| Crystal | Space group | System | Method | Remark | Volume [Å³ per atom] | experiment |
|---|---|---|---|---|---|---|
| La7Co2Ag | P4/mbm | - | PBE | - | 29.3 | - |
| BST50 | P4/mmm | +0.5% uniaxial strain along [001] | PBEsol | - | 12.2 | - |
| O8 Si3 Ti1 | C2 | at 9 GPa | PBEsol | - | 11.2 | - |
| Lu4S5O | Cm | - | MACE-MPA-0+D3(BJ) (machine-learned potential) | - | 20.0 | - |
| Ag3VF8 | Cmcm | - | PBE+U | - | 16.0 | - |
| Si6 Ta1 Ti1 V1 | P2 | -1% biaxial strain in the (001) plane | PBE | - | 13.7 | - |
| B2 WMo | Pm-3m | started as P4/mmm | PET-OMat-S (machine-learned potential) | - | 16.0 | - |
| C49 titanium disilicide | Cmcm | -0.75% uniaxial strain along [010] | PET-OMat-S (machine-learned potential) | - | 14.3 | unstrained TiSi2 (Fddd): volume = 14.14 Å³/atom (diffraction) |
| Ge1 Si1 Sn2 | C2/m | +3% biaxial strain in the (100) plane | PET-MAD-S 1.6 (machine-learned potential) | - | 29.0 | - |
| A15 trivanadium silicide | Pm-3n | +3% biaxial strain in the (001) plane | PBEsol | - | 13.0 | unstrained V3Si (Pm-3n): volume = 13.24 Å³/atom (diffraction) |
| Sr2RuSnO6 | C2/m | +3% uniaxial strain along [001] | SevenNet-l3i5 (machine-learned potential) | - | 13.4 | - |
| Cu2SSe | P3m1 | -2.25% biaxial strain in the (0001) plane | PBEsol | - | 17.1 | - |
| PbSi4C3Ge2 | I-4m2 | - | SCAN | - | 15.6 | - |
| TaWSe2Te2 | P3m1 | +0.75% biaxial strain in the (0001) plane | PBE+D3(BJ) | - | 22.7 | - |
| As1 F1 H4 | P6₃mc | - | PBE | doubtful | 27.6 | - |
| Ge5 Si3 | P3m1 | +3.6% uniaxial strain along [1-100] | PET-MAD-S 1.6 (machine-learned potential) | - | 22.2 | - |
| O6 Pb1 Sr1 Ti2 | P4/mmm | - | PET-MAD-S 1.6 (machine-learned potential) | - | 12.0 | - |
| C6 Hf1 Si5 | P3m1 | - | GFN1-xTB (tight binding) | - | 12.1 | - |
| K2 Mo1 O6 Ti1 | P4/mmm | at 20 GPa | PBEsol | - | 10.9 | - |
| Ir1 O8 Ru3 | C2/m | -0.75% biaxial strain in the (001) plane | GFN1-xTB (tight binding) | - | 10.7 | - |
| Sn3PbGe4Si4 | Cm | +0.5% uniaxial strain along [010] | PBEsol | - | 25.8 | - |
| Ga1 In1 N2 | P-4m2 | - | PBE | - | 13.8 | - |
| Ba2BiTaO6 | R-3 | +1% biaxial strain in the (0001) plane | PET-OMAD-S (machine-learned potential) | - | 15.7 | - |
| Bi1 O6 Pb2 Ta1 | P4/mmm | - | MACE-MPA-0 (machine-learned potential) | - | 15.6 | - |
| Cu1 O4 V1 Zn1 | P4₁22 | - | PBE+U | - | 10.9 | - |
| Al1 Ga1 In2 N4 | Pm | - | PBE | - | 13.6 | - |
| W3MoS6Se2 | P3m1 | - | optB88-vdW | - | 19.0 | - |
| Mo3 W1 | C2/m | -1.5% biaxial strain in the (010) plane | EAM (force field) | - | 15.5 | - |
| ReRu | P3m1 | +3% biaxial strain in the (0001) plane | PET-OMat-S (machine-learned potential) | - | 15.0 | - |
| Ge2 Si1 Sn3 | Imm2 | +1% biaxial strain in the (001) plane | GFN1-xTB (tight binding) | - | 28.3 | - |
| NaNbO3 | Pm-3m | - | MACE-MPA-0 (machine-learned potential) | - | 12.9 | volume = 12.24 Å³/atom (diffraction) |
| Ga1 In1 Sb2 | P3m1 | - | PET-MAD-S 1.6 (machine-learned potential) | - | 32.0 | - |